First-principles data

## monoclinic HfPtS$_{4}$ (P2/m), +1.6% strain applied along the [001] axis
PBE+D3(BJ) results
calculated smallest valence-to-conduction band gap at the same k-point: 0.899 eV

## GaN, biaxially strained by -2% in the (0001) plane
GW (G0W0@PBE) results
calculated smallest valence-to-conduction band gap at the same k-point: 2.969 eV
experiment: unstrained GaN (wurtzite, P63mc): band gap 3.4 eV (at Γ)

## 2H-WSSe (P63mc)
HSE06+D3(BJ) results
calculated smallest valence-to-conduction band gap at the same k-point: 2.246 eV
experiment: WSSe (alloy, P63/mmc): optical gap 1.77 eV (1 layer, micro-photoluminescence peak)

## trigonal InGaAlAs$_{3}$ (P3m1)
DFT (PBE) results
calculated smallest valence-to-conduction band gap at the same k-point: 0.262 eV